ZrSi2N4 [I-42d] was studied in PET-OMat-S (machine-learned potential), where its cell volume per atom equals 10.7 Å^3/atom.
Ca4Al6O13 [I-43m] was studied in PET-MAD-S 1.6 (machine-learned potential), where its cell volume per atom equals 14.8 Å^3/atom. When it is measured, the volume is 15.12 Å³/atom (diffraction).
Ga4Al2N5Sb [P3m1] was studied in SevenNet-0 (machine-learned potential), where its cell volume per atom equals 13.8 Å^3/atom.
2H-NbS2 [P6_3/mmc] was studied in rVV10, where its cell volume per atom equals 20.2 Å^3/atom.
Within LDA, CaPbTi2O6 [P4/mmm] is found to have a cell volume per atom of 11.4 Å^3/atom.
Within PBEsol, LaSbIn2O6 [P-3m1] is found to have a cell volume per atom of 15.0 Å^3/atom.
NiAu [P-6m2] was studied in MACE-MPA-0 (machine-learned potential), where its cell volume per atom equals 14.8 Å^3/atom.
4H-Ge [P63/mmc] (-1.2% biaxial strain in the (0001) plane) was studied in Tersoff (force field), where its cell volume per atom equals 22.2 Å^3/atom. In experiments on unstrained Ge (Fd-3m), the volume is 22.64 Å³/atom (298 K, diffraction).
Within LDA, ordered SnS1.75Se0.25 [Cm] (-2% axial strain in the [001] direction) is found to have a cell volume per atom of 21.7 Å^3/atom.
La3GaN4 [Pm-3m] was studied in PBEsol, where its cell volume per atom equals 16.6 Å^3/atom.
Within PET-OMat-S+D3(BJ) (machine-learned potential), Hf3Zr2S10 [C2/m] (+1% uniaxial strain along [010]) is found to have a cell volume per atom of 21.8 Å^3/atom.
InBSb2 [P-4m2] ((100) biaxial strain, ε = +3%) was studied in PBEsol, where its cell volume per atom equals 25.9 Å^3/atom.
MoGeSi [I4mm] (-0.75% uniaxial strain along [001]) was studied in PBEsol, where its cell volume per atom equals 14.0 Å^3/atom.
Nb2Ni3Ag [R-3m] was studied in PET-OMat-S (machine-learned potential), where its cell volume per atom equals 14.2 Å^3/atom.
Within PBE, ordered Na0.5Li0.5C [Imm2] ((010) biaxial strain, ε = +1%) is found to have a cell volume per atom of 15.6 Å^3/atom.
Al2NP [P3m1] was studied in LDA, where its cell volume per atom equals 13.5 Å^3/atom.
Within SevenNet-0 (machine-learned potential), YInFe2O6 [R32] is found to have a cell volume per atom of 11.7 Å^3/atom.
ordered NbMoGe1.5Si2.5 [Amm2] was studied in r2SCAN, where its cell volume per atom equals 14.6 Å^3/atom.
Na2GaAlO4 [C2/m] was studied in PBEsol, where its cell volume per atom equals 9.9 Å^3/atom.
pyrite-type RuS2 [Pa-3] was studied in PBE, where its cell volume per atom equals 15.0 Å^3/atom. As measured, it has a volume of 14.72 Å³/atom (diffraction).
Within PET-OMAD-S (machine-learned potential), ordered Sn0.2Ge0.8S0.2Se0.8 [C2/m] ((001) biaxial strain, ε = +1%) is found to have a cell volume per atom of 22.2 Å^3/atom.
VCl2 [C2/m] (+0.75% biaxial strain in the (001) plane) was studied in PBE+D3(BJ), where its cell volume per atom equals 20.3 Å^3/atom.
ordered SnS0.5Se0.5 [P4/mmm] (+0.8% axial strain in the [100] direction) was studied in WC, where its cell volume per atom equals 25.8 Å^3/atom.
Ga2B3N4P [Imm2] was studied in PET-OMat-S+D3(BJ) (machine-learned potential), where its cell volume per atom equals 9.0 Å^3/atom.